RhLiSe2 (P-3m1) was studied in DFT (r2SCAN), where its unit cell dimension a equals 3.754 angstrom, its c-axis lattice parameter equals 5.891 angstrom, its density ρ equals 6.184 g/cm^3 and its nearest-neighbor distance averaged over all atoms equals 2.571 angstrom.
In5N4P (R3m) (-2.25% uniaxial strain along [0001]) was studied in DFT (r2SCAN), where its unit cell dimension a equals 3.657 angstrom, its c-axis lattice parameter equals 44.45 angstrom, its density ρ equals 6.397 g/cm^3, its nearest-neighbor distance averaged over all atoms equals 2.183 angstrom, its shortest N nearest-neighbour distance equals 2.133 angstrom and its longest N bond length in the first coordination shell equals 2.205 angstrom.
GaCd2AgTe4 (I-42m) (+0.5% biaxial strain in the (001) plane) was studied in hybrid DFT (HSE06), where its unit cell dimension a equals 6.508 angstrom, its c-axis lattice parameter equals 12.55 angstrom, its density ρ equals 5.704 g/cm^3, its nearest-neighbor distance averaged over all atoms equals 2.716 angstrom, its shortest Ag nearest-neighbour distance equals 2.830 angstrom and its longest Ag bond length in the first coordination shell equals 2.830 angstrom.
Experiment gives unstrained TiO2 (rutile, P42/mnm) a density of 4.25 g/cm³. TiO2 (Pna2_1) (-2% uniaxial strain along [010]) was studied in DFT (PBEsol), where its unit cell dimension a equals 5.944 angstrom, its b-axis lattice constant equals 8.167 angstrom, its c-axis lattice parameter equals 5.944 angstrom, its density ρ equals 1.839 g/cm^3, its nearest-neighbor distance averaged over all atoms equals 1.803 angstrom and its shortest O nearest-neighbour distance equals 1.803 angstrom.
CdSnSiO5 (C2/c) (at 4 GPa) was studied in hybrid DFT (HSE06), where its unit cell dimension a equals 6.665 angstrom, its b-axis lattice constant equals 8.662 angstrom, its c-axis lattice parameter equals 7.195 angstrom, its density ρ equals 5.936 g/cm^3, its nearest-neighbor distance averaged over all atoms equals 1.776 angstrom and its shortest Si nearest-neighbour distance equals 1.629 angstrom.
Within DFT (r2SCAN), ordered Mg0.5Zn0.5O (P-6m2) (at 4 GPa) is found to have a unit cell dimension a of 3.443 angstrom, a c-axis lattice parameter of 4.237 angstrom, a density ρ of 4.644 g/cm^3, a nearest-neighbor distance averaged over all atoms of 1.988 angstrom, a shortest O nearest-neighbour distance of 1.988 angstrom and a longest O bond length in the first coordination shell of 2.119 angstrom.
Bi4MgO8 (P-1) (-1% biaxial strain in the (001) plane) was studied in hybrid DFT (HSE06), where its unit cell dimension a equals 6.210 angstrom, its b-axis lattice constant equals 6.185 angstrom, its c-axis lattice parameter equals 6.506 angstrom, its density ρ equals 8.383 g/cm^3, its nearest-neighbor distance averaged over all atoms equals 2.128 angstrom and its shortest O nearest-neighbour distance equals 2.067 angstrom.
Within DFT (r2SCAN), SrIr2B2N (I4/mmm) (at 5 GPa) is found to have a unit cell dimension a of 3.808 angstrom, a c-axis lattice parameter of 10.30 angstrom, a density ρ of 11.29 g/cm^3, a nearest-neighbor distance averaged over all atoms of 1.906 angstrom and a ⟨d⟩ from the Ir site to its 4 NNs of 2.219 angstrom.
When ZrSrN2 (R-3m) is measured, a = 3.373, c = 17.676 Å (powder X-ray diffraction). ZrSrN2 (R-3m) was studied in DFT (r2SCAN), where its unit cell dimension a equals 3.376 angstrom, its c-axis lattice parameter equals 17.77 angstrom, its density ρ equals 5.875 g/cm^3, its nearest-neighbor distance averaged over all atoms equals 2.370 angstrom and its average distance between Sr and its 6 nearest neighbours equals 2.637 angstrom.
When unstrained NbP2 (C2/m) is measured, the density is 5.392 g/cm³ (X-ray). NbP2 (C2/m) (+2.4% uniaxial strain along [010]) was studied in DFT (r2SCAN), where its unit cell dimension a equals 8.861 angstrom, its b-axis lattice constant equals 3.374 angstrom, its c-axis lattice parameter equals 7.519 angstrom, its density ρ equals 5.248 g/cm^3, its nearest-neighbor distance averaged over all atoms equals 2.466 angstrom and its shortest P nearest-neighbour distance equals 2.194 angstrom.
Within DFT (r2SCAN), ordered Sr0.5Ca0.5RuSi (P4mm) is found to have a unit cell dimension a of 4.270 angstrom, a c-axis lattice parameter of 7.084 angstrom, a density ρ of 4.962 g/cm^3, a nearest-neighbor distance averaged over all atoms of 2.625 angstrom and an average distance between Si and its 4 nearest neighbours of 2.398 angstrom.
As measured, Si (diamond cubic, Fd-3m) has a density of 2329 kg/m³ (298 K). Within hybrid DFT (HSE06), bct Si (I4/mmm) is found to have a unit cell dimension a of 6.644 angstrom, a c-axis lattice parameter of 3.837 angstrom, a density ρ of 2.203 g/cm^3, a nearest-neighbor distance averaged over all atoms of 2.340 angstrom, a shortest Si nearest-neighbour distance of 2.340 angstrom and a longest Si bond length in the first coordination shell of 2.374 angstrom.
Mg3CaSr2 (P4/mmm) was studied in DFT (r2SCAN), where its unit cell dimension a equals 4.116 angstrom, its c-axis lattice parameter equals 12.42 angstrom, its density ρ equals 2.274 g/cm^3 and its nearest-neighbor distance averaged over all atoms equals 3.532 angstrom.
NiRu2W (P4/mmm) (-2% uniaxial strain along [001]) was studied in DFT (r2SCAN), where its unit cell dimension a equals 3.852 angstrom, its c-axis lattice parameter equals 3.570 angstrom, its density ρ equals 13.94 g/cm^3, its nearest-neighbor distance averaged over all atoms equals 2.626 angstrom, its shortest Ru nearest-neighbour distance equals 2.626 angstrom and its longest Ru bond length in the first coordination shell equals 2.724 angstrom.
LaLuO3 (P-6m2) was studied in DFT (r2SCAN), where its unit cell dimension a equals 6.100 angstrom, its c-axis lattice parameter equals 3.101 angstrom, its density ρ equals 6.014 g/cm^3, its nearest-neighbor distance averaged over all atoms equals 2.298 angstrom and its average distance between Lu and its 6 nearest neighbours equals 2.266 angstrom.
W5Ta (Cmmm) (at 1.5 GPa) was studied in DFT (r2SCAN), where its unit cell dimension a equals 4.496 angstrom, its b-axis lattice constant equals 9.557 angstrom, its c-axis lattice parameter equals 4.497 angstrom, its density ρ equals 18.91 g/cm^3, its nearest-neighbor distance averaged over all atoms equals 2.744 angstrom and its shortest W nearest-neighbour distance equals 2.733 angstrom.